crystal; symmetry; case; functional; remark; result; measured
RuO4; #15; -; rev-vdW-DF2; doubtful; hole eff. mass (directional harmonic avg.) 4.449 mₑ; -
Ag2CuAl2; C2/m; -; PBEsol; -; theoretical band-gap energy 0.00 eV; -
AuHf3N; #221; -; PET-OMat-S (machine-learned potential); -; compression modulus 171 GPa; -
hexagonal C40 TiSi2; -; +1.5% uniaxial strain along [1-100]; HSE06; -; volume 14.0 Å³ per atom; unstrained TiSi2 (Fddd): volume = 14.14 Å³/atom (diffraction)
La2MgSiO6; #148; -2.4% biaxial strain in the (0001) plane; HSE06+BSE; -; real part of the complex refractive index at 589 nm with excitonic effects 2.148; -
Rb2FeBr5; I4mm; -; HSE06; not the ground state; magnetic moment 0.62 μB/atom; -
hexagonal ZnTe; #186; -3% biaxial strain in the (11-20) plane; r2SCAN; -; volume 27.6 Å³ per atom; unstrained ZnTe (P63mc): volume = 27.59 Å³/atom (diffraction)
RbCN; #160; -; r2SCAN; -; CBM effective mass 0.85 mₑ; -
Cd7STe6; #160; +1% biaxial strain in the (0001) plane, other dimensions held; PBEsol; -; "strain energy per atom 1.562 meV atom⁻¹; mean in-plane stress σ_∥ (positive = tensile) 0.944 GPa"; -
CoIrGe2Si2; #166; -; LDA; -; DOS near E_F (about ±0.2 eV) 0.370 states/eV per atom; -
Pd4SrO8; #166; +3% biaxial strain in the (0001) plane; PET-MAD-S 1.6 (machine-learned potential); -; "strain energy per atom 20.13 meV atom⁻¹; mean in-plane stress σ_∥ (positive = tensile) 6.965 GPa"; -
PdPtMn6; #225; -; PBEsol; -; magnetic moment 0.34 μB/atom; -
PdIn2; I4/mcm; -; HSE06; -; "DOS near E_F (about ±0.4 eV) 0.326 states/eV per atom; maximum phonon frequency at Γ (simulation cell) 192.1 cm^-1"; -
Fe2WCSn; #123; -; rMGGAC; -; magnetic moment 0.81 μB/atom; -
FeCa2O3Cl; #129; -2% biaxial strain in the (001) plane; r2SCAN; -; volume 14.2 Å³ per atom; unstrained FeCa2O3Cl (P4/nmm): volume = 14.44 Å³/atom (diffraction)
C12H8Br2AuN4; #2; at 5 GPa; r2SCAN+D4; doubtful: the average over energy may be far from the value at the Fermi level itself, and can even change the other way; DOS near E_F (about ±0.4 eV) 0.104 states/eV per atom; -
Na3Mn2BiO6; C2; +0.75% biaxial strain in the (001) plane; PBEsol; doubtful; hole eff. mass (directional harmonic avg.) 1.801 mₑ; -
Al4AuCo2; #44; -; MACE-MPA-0 (machine-learned potential); doubtful: it relaxed to a cell whose proportions differ from the given one's by over 8%; E_f -0.27 eV atom⁻¹; -
Cu2KPO4; #121; -; HSE06; -; theoretical E_g^dir 2.780 eV; -
ScGe2GaTe5; #156; -; optPBE-vdW; -; E_f -0.42 eV atom⁻¹; -
CuV3; #221; -; PET-OMAD-S (machine-learned potential); -; wavenumber of the lowest-lying optical phonon at the Brillouin zone centre (negative if imaginary) 191.0 cm^-1; -
MgIn2; I4/mmm; +3% uniaxial strain along [110]; vdW-DF-cx; -; volume 24.2 Å³ per atom; -
Fe4CaSb12 skutterudite; -; spins alternating (110) planes; SCAN; doubtful: it includes the strain energy of another functional's geometry; ΔE relative to the FM-initialized calculation 11.72 meV per Fe atom; -
Al10N8AsP; C222; -; PET-MAD-S 1.6 (machine-learned potential); -; wavenumber of the lowest-lying optical phonon at the Brillouin zone centre (negative if imaginary) 122.7 cm^-1; -
Re3Co; P63/mmc; -; RPA@r2SCAN; -; E_f -0.03 eV atom⁻¹; -
MgZnZr2P4O16; C2/m; -; r2SCAN; -; volume 11.9 Å³ per atom; -
epsilon-TeI4; -; +2.25% uniaxial strain along [001], other dimensions held; r2SCAN+D3(BJ); doubtful; hole eff. mass (directional harmonic avg.) 1.382 mₑ; -
AlPt6Co; #123; -; r2SCAN; -; volume 14.6 Å³ per atom; -
SnNbS4; #10; on the lattice of NbPtS4; r2SCAN+D3(BJ); -; DOS near E_F (about ±0.2 eV) 0.444 states/eV per atom; -
FeCaOTe; #11; +2% biaxial strain in the (001) plane; PBEsol+DMFT; -; theoretical band-gap energy 1.75 eV; -
CaOF; #12; -; HSEsol+SOC; -; theoretical band-gap energy 5.89 eV; -
MoTi3C3N; #160; -0.75% biaxial strain in the (10-10) plane; HSE06; -; theoretical band-gap energy 0.00 eV; -